* lead selenide, atomically thin sheet: GGA-PBE average in-plane Young's modulus of the sheet 18.01 N/m
* Ti2NbN3 in #47: rev-vdW-DF2 calculated electronic band gap 0.00 eV
* YSc2N3 in #12, -0.5% equibiaxial strain in (100): PET-OMat-S (machine-learned potential) E_strain 0.848 meV atom⁻¹, mean in-plane stress (negative in compression) -2.129 GPa
* Pb3Si in #160: GGA-PBE mean atomic volume 37.2 Å3/atom
* fluorite-type SnO2 in Fm-3m: GGA-PBE compression modulus 186 GPa [measured: SnO2 (cassiterite (rutile structure), P42/mnm): bulk modulus 212.3 GPa (298 K, adiabatic)]
* HfIn3N4 in #221, in the HfSc3N4 lattice: GGA-PBEsol lowest Γ-point phonon frequency excluding acoustic modes (imaginary reported as negative) 128.3 1/cm
* Cs2SiCl2F4 in #139: vdW-DF-C09 electron effective mass m* 0.57 m₀
* ordered GaSe0.75S0.25 in #8: HSE06@PBE calculated electronic band gap 1.90 eV
* InGaAlN3 in P3m1: LDA ΔHf -0.83 eV atom⁻¹
* MnFe3 in #123, +1% equibiaxial strain in (100): optB88-vdW magnetization M 1.78 μB/atom
* 1T-NbSe2 in P-3m1, -1.5% biaxial strain in the (0001) plane: LDA mean atomic volume 19.7 Å3/atom [measured: unstrained NbSe2 (P-6m2): volume 22.24 Å³/atom (diffraction)]
* silica in #33: GGA-PBEsol (remark: without LO-TO splitting) highest Γ-point phonon frequency 1175 1/cm [measured: SiO2 (rutile (stishovite), P42/mnm): highest zone-centre phonon 967 cm⁻¹ (Raman scattering)]